Simulation summary

Heusler AuCuZn2 [Fm-3m, no. 225] (+2% uniaxial strain along [111]) was studied in PBEsol+D3(BJ), where its DOS near E_F (about ±0.2 eV) equals 0.247 states/eV per atom and its average band velocity magnitude at E_F equals 13.47 10⁵ m/s.
Within rVV10, PbSi4C3Ge2 [P3m1, no. 156] is found to have a ΔE_f of 0.16 eV per atom.
Zn2HfSnO6 [P21/c] (+3% biaxial strain in the (010) plane, other dimensions held) was studied in PBE, where its calculated direct gap E_g,dir equals 1.984 eV.
TiRuIrAl [P4mm, no. 99] (+2% uniaxial strain along [110]) was studied in r2SCAN, where its energy difference ΔE with respect to the unstrained lattice equals 5.406 meV per atom and its applied uniaxial stress (σ > 0 for tension) equals 6.512 GPa.
Within PBE, HfN [F-43m, no. 216] (remark: doubtful) is found to have an energy relative to the rock-salt phase of 250.3 meV per atom.
TiSi2O6 [C222, no. 21] was studied in RPBE, where its m_h* (harmonic average over directions) equals 2.182 m0.
Within PBEsol, MgCoNi2C [P4/mmm, no. 123] is found to have a density of states at the Fermi level of 0.674 states/eV per atom, a G_H of 91.69 GPa, a Young's modulus (Voigt–Reuss–Hill average) of 238.9 GPa, an elastic stiffness constant C11 of 358.8 GPa, an elastic stiffness constant C12 of 120.0 GPa and an elastic stiffness constant C13 of 107.7 GPa.
Within HSE06, ordered In0.25Al0.75As [Cm, no. 8] is found to have a calculated VBM–CBM gap of 2.00 eV.
YInN2 [Cm, no. 8] was studied in PET-OMat-S (machine-learned potential), where its ΔE_f equals -0.77 eV per atom.
Cd2GeSiO6 [R3, no. 146] was studied in SevenNet-0 (machine-learned potential), where its cell volume per atom equals 11.3 A^3/atom.
Pb2TaSnO6 [P4/mmm, no. 123] was studied in SevenNet-0 (machine-learned potential), where its ΔE_f equals -1.76 eV per atom.
TiWSi4 [Amm2, no. 38] was studied in PBEsol, where its cell volume per atom equals 13.8 A^3/atom.
ordered GaP0.5Sb0.5 [R3m, no. 160] was studied in PBEsol, where its cell volume per atom equals 24.2 A^3/atom.
Within revPBE, HfVW [Imma, no. 74] (remark: doubtful: it includes the strain energy of another functional's geometry) is found to have a ΔE_f of -0.11 eV per atom.
ordered Sc0.5Al0.5N [P4/mmm, no. 123] was studied in GW (G₀W₀@LDA), where its calculated VBM–CBM gap equals 1.73 eV.
BaSrZrSnO6 [P4/nmm, no. 129] was studied in r2SCAN (remark: doubtful), where its electron band mass equals 0.50 m0.
cristobalite-type BAsO4 [I-4, no. 82] (-0.75% biaxial strain in the (110) plane) was studied in PET-OMat-S (machine-learned potential), where its cell volume per atom equals 11.9 A^3/atom. When unstrained BAsO4 (I-4) is measured, the volume is 11.26 Å³/atom (diffraction).
ordered RbBr0.8I0.2 [P4/mmm, no. 123] (at 1.5 GPa) was studied in SevenNet-0+D3(BJ) (machine-learned potential), where its cell volume per atom equals 37.9 A^3/atom.
Within r2SCAN, ordered Sc0.75In0.25N [R-3m, no. 166] is found to have an elastic stiffness constant C13 of 96.61 GPa, an elastic stiffness constant C33 of 414.5 GPa, an elastic stiffness constant C44 of 118.3 GPa, a VRH Poisson's ratio of 0.226, a longitudinal sound velocity v_l (polycrystalline) of 8.496 km s⁻¹ and a S-wave velocity of the polycrystalline material of 5.056 km s⁻¹.
cubic SrF2 was studied in PBEsol, where its mass per unit volume equals 4.381 g/cm^3, its mean nearest-neighbor separation equals 2.491 angstrom, its length of lattice vector a equals 5.753 angstrom and its average of the 8 shortest interatomic distances from the Sr site equals 2.491 angstrom. Experiment gives it a density of 4.24 g/cm³ (293 K) and a = 5.78 Å.
ordered MnS0.5Te0.5 [P2_1/m, no. 11] was studied in SevenNet-0 (machine-learned potential), where its cell volume per atom equals 20.5 A^3/atom.
Ga5AlSb6 [P3m1, no. 156] (-0.75% biaxial strain in the (11-20) plane) was studied in PBEsol, where its cell volume per atom equals 28.4 A^3/atom.
NaLaSn2S6 [P4/mmm, no. 123] was studied in PET-OMat-S (machine-learned potential), where its cell volume per atom equals 25.3 A^3/atom.
NaNiTi2O6 [C222] was studied in r2SCAN, where its maximum local spin moment equals 1.980 Bohr magnetons.
Within PBE+D3(BJ), demicheleite-(Br) (BiSBr) [Pnma, no. 62] (-3% biaxial strain in the (100) plane) is found to have a length of lattice vector a of 8.359 angstrom, a b lattice parameter of 3.933 angstrom, a cell length c of 9.438 angstrom, a mass per unit volume of 6.871 g/cm^3, a mean nearest-neighbor separation of 2.766 angstrom and a minimum first-shell distance around S of 2.640 angstrom. Measurements on BiSBr (Pnma) find a = 8.155, b = 4.064, c = 9.86 Å (powder X-ray diffraction, on the paper's own axes). Measurements on unstrained BiSBr (Pnma) find a density of 6.83 g/cm³ (298 K, X-ray).
RbSnBr2I [P4/mmm, no. 123] was studied in MS2 (remark: doubtful: it includes the strain energy of another functional's geometry), where its ΔE_f equals -1.19 eV per atom.
Within PBEsol, In2GaAsSb2 [C2] is found to have a length of lattice vector a of 6.856 angstrom, a b lattice parameter of 13.48 angstrom, a cell length c of 3.767 angstrom, a mass per unit volume of 7.046 g/cm^3 and a mean nearest-neighbor separation of 2.785 angstrom.
TaMo2ReS8 [Pmm2, no. 25] was studied in PET-OMAD-S+D3(BJ) (machine-learned potential) (remark: without LO-TO splitting), where its highest Γ-point phonon frequency equals 465 cm^-1.
BaSrZr2Se6 [P-6m2, no. 187] (on the lattice of BaSrZr2S6) was studied in PBE, where its DOS near E_F (about ±0.2 eV) equals 0.253 states/eV per atom.
Sc3BiO6 [R3, no. 146] (+1.5% uniaxial strain along [0001], other dimensions held) was studied in PBEsol, where its calculated VBM–CBM gap equals 3.09 eV.
NbSeF2 [P4/mmm, no. 123] (on the lattice of NbSF2) was studied in PBE, where its DOS near E_F (about ±0.2 eV) equals 0.508 states/eV per atom and its average band velocity magnitude at E_F equals 4.824 10⁵ m/s.
MgCdPb2O4 [Pm, no. 6] was studied in r2SCAN, where its calculated VBM–CBM gap equals 2.30 eV.